PBEsol run on LaMnCu2 (P4/mmm) (remark: not the ground state) finished: cell volume per atom = 17.0 Å³ per atom
LDA run on CaHfCo₅Ni₅ (Cmm2), -2.4% axial strain in the [010] direction finished: cell volume per atom = 12.1 Å³ per atom
PBE run on CaB₂SnO₆ (R3̄), biaxially strained by -1% in the (101̄0) plane finished: cell volume per atom = 11.3 Å³ per atom [expt.: unstrained CaB2SnO6 (R-3): volume = 10.96 Å³/atom (diffraction)]
PBE run on rocksalt NaF finished: cell volume per atom = 13.0 Å³ per atom [expt.: volume = 12.49 Å³/atom (341 K, diffraction)]